First-principles data

Within PET-OMat-S (machine-learned potential), monoclinic BiO2 in C2/c is found to have a volume per atom of 14.9 Å3/atom. As measured, it has a volume of 13.98 Å³/atom (diffraction).
tetragonal Mo8Pd in I4/mmm was studied in DFT-HSE06, where its volume per atom equals 15.4 Å3/atom.
SrScSn in P4/nmm was studied in DFT-PBEsol, where its volume per atom equals 30.5 Å3/atom.
tetragonal Cs3RbS2 in P-4m2 (at 1 gigapascals) was studied in DFT-r2SCAN, where its volume per atom equals 41.4 Å3/atom.